Computed values

trigonal WTaSi$_2$C$_4$ [P3m1, no. 156] by PET-OMAD-S (machine-learned potential) → energy of formation 0.1 eV/atom
cherepanovite (rhodium monoarsenide), +0.8% uniaxial strain along [001] by r2SCAN meta-GGA → density of states within about 0.2 eV of the Fermi level 0.438 states/eV per atom, energy relative to the unstrained cell 0.444 meV/atom, uniaxial stress, positive in tension 1.182 GPa
monoclinic LuYH$_2$O$_2$S$_2$ [Pm, no. 6], +2.4% biaxial strain in the (001) plane by TASK → onset of strong absorption (10 per μm) 4.953 eV, reflectance at 589 nm 11.89 %, refractive index at 589 nm 2.052, extinction coefficient at 589 nm 0.000, extinction coefficient at 193 nm 1.023
monoclinic Ge$_3$Sn$_4$ [C2/m, no. 12] by TM (remark: doubtful: the average over energy may be far from the value at the Fermi level itself, and can even change the other way) → density of states within about 0.2 eV of the Fermi level 0.465 states/eV per atom
monoclinic Cr$_2$Ta$_2$Ti$_2$C$_3$ [C2/m, no. 12], on the lattice of Ti2Ta2Nb2C3 by rSCAN → density of states within about 0.2 eV of the Fermi level 0.496 states/eV per atom
LaBr3 [P63/mmc] by GGA-PBEsol → calculated band gap 2.5 eV; vs measured: LaBr3 (P63/m): band gap 5.9 eV
orthorhombic In$_3$AgNiRh [Amm2, no. 38], +1% biaxial strain in the (001) plane by BEEF-vdW → density of states within about 0.2 eV of the Fermi level 0.482 states/eV per atom, mean in-plane stress, positive in tension 1.383 GPa
rhombohedral GaIn$_6$P$_2$Sb$_5$ [R3m, no. 160] by r2SCAN meta-GGA → density 5.361 g/cm³, mean distance to the nearest neighbour 2.684 Å, lattice constant a 4.468 Å, lattice constant c 76.81 Å, mean distance from the P site to its 4 nearest neighbours 2.613 Å
hexagonal Ni$_3$PtSi$_2$ [P-6m2, no. 187], at 4.5 GPa by r2SCAN meta-GGA → density of states within about 0.2 eV of the Fermi level 0.522 states/eV per atom
Co2Al2Si [P-3m1] by r²SCAN+SOC → density of states within about 0.2 eV of the Fermi level 0.589 states/eV per atom
orthorhombic SnAuNi$_2$ [Amm2, no. 38] by vdW-DF-cx → density of states within about 0.2 eV of the Fermi level 0.700 states/eV per atom
SrBi2Se6 [P-31m] by GGA-PBEsol → density of states within about 0.2 eV of the Fermi level 0.506 states/eV per atom
trigonal NbTaS$_2$Te$_2$ [P3m1, no. 156] by rev-vdW-DF2 → density of states within about 0.4 eV of the Fermi level 0.787 states/eV per atom
trigonal Hg$_2$ZnSSe$_2$ [P3m1, no. 156], at 6 GPa by DFT-LDA → volume 19 Å³/atom
orthorhombic Co$_5$Mn$_3$ [Pmm2, no. 25], +1.5% biaxial strain in the (001) plane by GGA-PBEsol (remark: doubtful) → energy relative to the unstrained cell 7.942 meV/atom
Ga4PAsSb2 [Amm2], at 1 GPa by WC → volume 25 Å³/atom